{"formula": "NdHI2", "sg": "R3m, rhombohedral", "xc": "rVV10", "remark": "not the ground state", "density [g/cm³]": 5.752, "mean distance to the nearest neighbour [Å]": 2.819, "lattice constant a [Å]": 4.156, "lattice constant c [Å]": 23.11, "mean distance from the Nd site to its 3 nearest neighbours [Å]": 2.399}
{"formula": "Ba2SrMoO6", "sg": "Fm-3m", "xc": "DFT-LDA", "bulk modulus [GPa]": 125}
{"formula": "Hf2Sn", "sg": "I4/mmm, tetragonal", "case": "+1.5% equibiaxial strain in (001)", "xc": "r2SCAN meta-GGA", "remark": "doubtful: the average over energy may be far from the value at the Fermi level itself, and can even change the other way", "density of states within about 0.2 eV of the Fermi level [states/eV per atom]": 0.458}
{"formula": "TiVSi", "sg": "P4/nmm, tetragonal", "xc": "DFT-LDA", "volume [Å³ per atom]": 14}
{"formula": "MoBiF6", "sg": "R-3, rhombohedral", "xc": "r2SCAN meta-GGA", "largest spin moment on one atom [μB]": 2.588, "median energy of the optical transitions [eV]": 8.880}
{"formula": "Pb2AgCuS2F2", "sg": "P-4m2", "xc": "TASK", "hole mass (harmonic mean over directions) [m_e]": 1.071, "median energy of the optical transitions [eV]": 6.027}
{"formula": "VTiNbS6", "sg": "Cm, monoclinic", "xc": "PBEsol+DMFT", "largest lasting moment of a d shell in the paramagnet [μB]": 0.762, "largest instantaneous moment of a d shell [μB]": 1.878, "mass enhancement of the quasiparticles": 1.469}
{"formula": "In2Al2STe3", "sg": "P3m1, trigonal", "xc": "rev-vdW-DF2", "mean electron effective mass [electron masses]": 0.12}
{"formula": "YScSe2O6F2", "sg": "Pm, monoclinic", "case": "+1.6% biaxial strain parallel to (010), zero out-of-plane strain", "xc": "GGA-PBEsol", "calculated smallest direct gap [eV]": 3.735}
{"formula": "HfV2C2", "sg": "C2/m", "case": "Immm order", "xc": "r2SCAN meta-GGA", "lattice constant a [Å]": 5.054, "lattice constant b [Å]": 9.726, "lattice constant c [Å]": 3.095, "density [g/cm³]": 8.403, "mean distance to the nearest neighbour [Å]": 2.062}
{"formula": "VAu2", "sg": "Cmcm, orthorhombic", "case": "-1% equibiaxial strain in (001)", "xc": "GGA-PBEsol", "net magnetic moment [μB per atom]": 0.0}
{"formula": "Ag4Au4Al", "sg": "Cm, monoclinic", "case": "+2% biaxial strain parallel to (001), zero out-of-plane strain", "xc": "HSE06 hybrid DFT", "density of states within about 0.2 eV of the Fermi level [states/eV per atom]": 0.243, "energy relative to the unstrained cell [meV/atom]": 9.871, "mean in-plane stress, positive in tension [GPa]": 4.290}
{"formula": "SrLi2Y3S6", "sg": "C2/m", "xc": "PET-OMat-S (machine-learned potential)", "lowest optical phonon at the zone centre (negative if imaginary) [cm⁻¹]": 65.91}
{"formula": "C18H8B2N4O4", "sg": "P-1, triclinic", "case": "P = 3 GPa", "xc": "r2SCAN+D3(BJ)", "lowest optical phonon at the zone centre (negative if imaginary) [cm⁻¹]": 37.14}
{"formula": "SrCaMo2O8", "sg": "I-4", "xc": "SCAN", "mean electron effective mass [electron masses]": 2.71}
{"formula": "vanadium dioxide", "sg": "I4_1/amd, tetragonal", "experimental value": "VO2 (alpha, monoclinic, P21/c): formation enthalpy = -717.6 kJ/mol (298 K)", "xc": "GGA-PBEsol", "formation energy [eV per atom]": -2.3}
{"formula": "TiMnTe4", "sg": "C2/m, monoclinic", "case": "P = 8 GPa", "xc": "r2SCAN+rVV10", "net magnetic moment [μB per atom]": 0.6}
{"formula": "Pd4Cu3Sn2", "sg": "C2/m, monoclinic", "case": "+2% equibiaxial strain in (100)", "xc": "r2SCAN meta-GGA", "calculated band gap [eV]": 0.0}
{"formula": "bromine pentafluoride", "sg": "Cmc2_1, orthorhombic", "xc": "HSE06+D3", "calculated smallest direct gap [eV]": 5.666}
{"formula": "bismuth monotelluride", "sg": "Fm-3m, cubic", "experimental value": "BiTe (P-3m1): formation enthalpy = -34 kJ/mol (298 K, EMF of concentration cells)", "xc": "PET-OMAD-S (machine-learned potential)", "formation energy [eV per atom]": -0.1}
{"formula": "TiMoCo5Pt", "sg": "Pmm2, orthorhombic", "xc": "r2SCAN meta-GGA", "formation energy [eV per atom]": -0.1}
{"formula": "C5FeO5", "sg": "C2/c, monoclinic", "case": "P = 2 GPa", "xc": "HSE06+D3", "remark": "doubtful", "hole mass (harmonic mean over directions) [m_e]": 5.296}
{"formula": "YAgAl", "sg": "Imm2", "xc": "HSE12s", "volume [Å³ per atom]": 22}
{"formula": "LiIr2AgO6", "sg": "R3, rhombohedral", "xc": "MACE-MPA-0 (machine-learned potential)", "bulk modulus [GPa]": 160}